{"compound": "Sc₂SeTe₂", "space_group": "Cc, No. 9", "method": "DFT (PBEsol)", "mean electron effective mass [electron masses]": 0.68}
{"compound": "Al₃As₅B₂", "space_group": "R3m, No. 160", "system": "-1.2% (101̄0) biaxial strain", "method": "hybrid DFT (HSE06)", "volume [Å³ per atom]": 18.8}
{"compound": "CdF₆Hf", "space_group": "Fm3̄m, No. 225", "system": "fixed ZnHfF₆ cell", "method": "hybrid DFT (HSE06)", "calculated smallest direct gap [eV]": 8.907}
{"compound": "HfPdSb₃Ta", "space_group": "I2₁2₁2₁, No. 24", "method": "DFT-LDA", "volume [Å³ per atom]": 20.3}
{"compound": "Ca₂Se₂SrTe", "space_group": "Cm, No. 8", "method": "DFT (r2SCAN)", "formation energy [eV per atom]": -2.18}
{"compound": "Nb₃W₅", "space_group": "Cmmm, No. 65", "method": "hybrid DFT (HSE06)", "formation energy [eV per atom]": -0.05}
{"compound": "CuNb₂", "space_group": "P2₁/m, No. 11", "method": "DFT (r2SCAN)", "mean distance from the Nb site to its 14 nearest neighbours [Å]": 2.961}
{"compound": "Ba₂O₈Sn₃", "space_group": "C2/m, No. 12", "system": "ε_biax = +1.5% in the (001) plane, all other strains zero", "method": "DFT (PBEsol)", "remark": "without LO-TO splitting", "highest zone-center phonon frequency [cm⁻¹]": 577}
{"compound": "Mo₅Ta", "space_group": "Cmmm, No. 65", "system": "under an applied pressure of 5 GPa", "method": "EAM (force field)", "volume [Å³ per atom]": 15.6}
{"compound": "F₄Si", "space_group": "I4̄3m, No. 217", "experiment": "volume 15.83 Å³/atom (diffraction)", "method": "r2SCAN+D3(BJ)", "remark": "doubtful: two programs disagree under rev-vdW-DF2", "volume [Å³ per atom]": 14.2}
{"compound": "MgAu2ZnSn", "space_group": "P3m1", "system": "on the lattice of MgAu2ZnAl", "method": "r2SCAN+SOC", "density of states within about 0.2 eV of the Fermi level [states/eV per atom]": 0.150}
{"compound": "AgAl₂NiRu", "space_group": "I4mm, No. 107", "system": "ε_biax = +2.25% in the (001) plane, all other strains zero", "method": "optB86b-vdW", "calculated band gap [eV]": 0.00}
{"compound": "ordered TaGe₀.₇₅Sn₀.₂₅", "space_group": "R3m, No. 160", "method": "r2SCAN+SOC", "formation energy [eV per atom]": 0.23}
{"compound": "MoNb₄Ta", "space_group": "Cmmm, No. 65", "method": "r2SCAN+SOC", "density of states within about 0.4 eV of the Fermi level [states/eV per atom]": 1.167, "energy of mixing from Nb5Mo and Ta5Mo in the Cmmm structure [meV/atom]": -8.534}
{"compound": "IrCuZn4", "space_group": "P4/mmm", "method": "hybrid DFT (HSE06)", "bulk modulus [GPa]": 77}
{"compound": "BaCl₆Rh", "space_group": "R3̄m, No. 166", "method": "DFT (PBEsol)", "lattice constant a [Å]": 9.124, "lattice constant c [Å]": 8.020, "density [g/cm³]": 3.903, "mean distance to the nearest neighbour [Å]": 2.417}